Calculated properties

We ran r²SCAN on CaNd6Se8 (space group Fm-3m) (remark: 4f moments left out) and found that its total magnetic moment per atom is 0.00 μB per atom.
When Ba<sub>2</sub>BiSbO<sub>6</sub> (space group R-3) is calculated with r2SCANh, the total magnetic moment per atom is 0.00 μB per atom.
When Ho<sub>3</sub>SnTe<sub>2</sub> (space group C2/m) is calculated with optB86b-vdW (remark: 4f moments left out), the total magnetic moment per atom is 0.00 μB per atom.
When CaHgCd<sub>2</sub>Se<sub>4</sub> (space group I-42m) is calculated with r2SCAN+rVV10, the total magnetic moment per atom is 0.00 μB per atom.
When SrRuSi<sub>2</sub> (space group P2<sub>1</sub>/m) is calculated with r²SCAN, the total magnetic moment per atom is 0.00 μB per atom.
We ran HSE on HfMoN<sub>2</sub> (space group P6<sub>3</sub>/mmc) and found that its total magnetic moment per atom is 0.25 μB per atom.
When Mg<sub>2</sub>Ir<sub>6</sub>B (space group Fm-3m) is calculated with r²SCAN, the total magnetic moment per atom is 0.00 μB per atom.
When Sr<sub>4</sub>Ni<sub>3</sub>O<sub>9</sub> (space group P321) is calculated with r2SCAN+U (remark: the magnetic order is undecided), the total magnetic moment per atom is 0.04 μB per atom.
When thortveitite-type In<sub>2</sub>Ge<sub>2</sub>O<sub>7</sub> is calculated with HSEsol, the total magnetic moment per atom is 0.00 μB per atom.
We ran r²SCAN on Y<sub>12</sub>Co<sub>6</sub>Cu (space group Im-3) and found that its total magnetic moment per atom is 0.13 μB per atom.
Experiment gives BaRuO3 (Pm-3m) a saturation moment per atom of 0.16 μB (3C cubic perovskite). When cubic perovskite BaRuO<sub>3</sub> (space group Pm-3m) is calculated with r²SCAN, the total magnetic moment per atom is 0.44 μB per atom.
We ran r²SCAN on MnPd<sub>7</sub> (space group Fm-3m) and found that its total magnetic moment per atom is 0.80 μB per atom.
When AgSc<sub>5</sub>S<sub>8</sub> (space group F-43m) is calculated with r²SCAN, the total magnetic moment per atom is 0.00 μB per atom.
When Nb<sub>2</sub>SiTe<sub>4</sub> (space group P-1) is calculated with r2SCAN+rVV10, the total magnetic moment per atom is 0.00 μB per atom.
When NaIr<sub>4</sub>Sb<sub>12</sub> (space group Im-3) is calculated with r²SCAN, the total magnetic moment per atom is 0.00 μB per atom.
We ran r²SCAN on LaCrO3 (space group Pnma) and found that its total magnetic moment per atom is 0.00 μB per atom.
When clinopyroxene MgGeO<sub>3</sub> is calculated with r2SCAN+rVV10, the total magnetic moment per atom is 0.00 μB per atom.
When CuHg<sub>2</sub>GaS<sub>4</sub> (space group Cm) is calculated with HSE, the total magnetic moment per atom is 0.00 μB per atom.
When Gd(CN<sub>2</sub>)Cl (space group P2<sub>1</sub>/m) is calculated with r²SCAN, the total magnetic moment per atom is 0.00 μB per atom.
When Tm3MgIr4 (space group R-3m) is calculated with r²SCAN (remark: 4f moments left out), the total magnetic moment per atom is 0.00 μB per atom.
When Ti4As3 (space group I-43d) is calculated with optB86b-vdW, the total magnetic moment per atom is 0.00 μB per atom.
We ran r²SCAN on Ti<sub>2</sub>Sn<sub>3</sub> (space group Cmce) and found that its total magnetic moment per atom is 0.00 μB per atom.
When NiNb<sub>3</sub>S<sub>6</sub> (space group P6<sub>3</sub>22) is calculated with r²SCAN, the total magnetic moment per atom is 0.00 μB per atom.
We ran r²SCAN on Fe<sub>4</sub>Ni<sub>3</sub> (space group P-1) and found that its total magnetic moment per atom is 1.91 μB per atom.